{"compound": "AgMo3", "space_group": "P4/mmm", "method": "EAM (force field)", "remark": "doubtful: it relaxed to a cell whose proportions differ from the given one's by over 8%", "volume per atom [Å³/atom]": 16.2}
{"compound": "ZrSiO4", "space_group": "I41/amd", "system": "at 10 GPa", "experiment": "ZrSiO4 (I41/amd) at ambient pressure: volume = 10.90 Å³/atom (diffraction)", "method": "PBEsol", "volume per atom [Å³/atom]": 10.5}
{"compound": "wurtzite beryllium monoxide", "system": "under an applied pressure of 10 GPa", "experiment": "BeO (P63mc) at ambient pressure: volume = 6.90 Å³/atom (diffraction)", "method": "PET-OMat-S (machine-learned potential)", "volume per atom [Å³/atom]": 6.7}
{"compound": "Ge5Sn", "space_group": "I-4m2", "method": "GFN1-xTB (tight binding)", "volume per atom [Å³/atom]": 25.5}
{"compound": "AlPb3", "space_group": "Pm-3m, No. 221", "method": "PBE", "volume per atom [Å³/atom]": 29.1}
{"compound": "GaAl2P2As", "space_group": "Cm, No. 8", "method": "PBEsol", "volume per atom [Å³/atom]": 21.1}
{"compound": "spinel zinc gallium oxide", "space_group": "Fd-3m, No. 227", "method": "revPBE+D3(BJ)", "volume per atom [Å³/atom]": 10.7}
{"compound": "NaAlSi", "space_group": "P4/nmm, No. 129", "experiment": "volume = 21.03 Å³/atom (diffraction)", "method": "r2SCAN", "volume per atom [Å³/atom]": 20.6}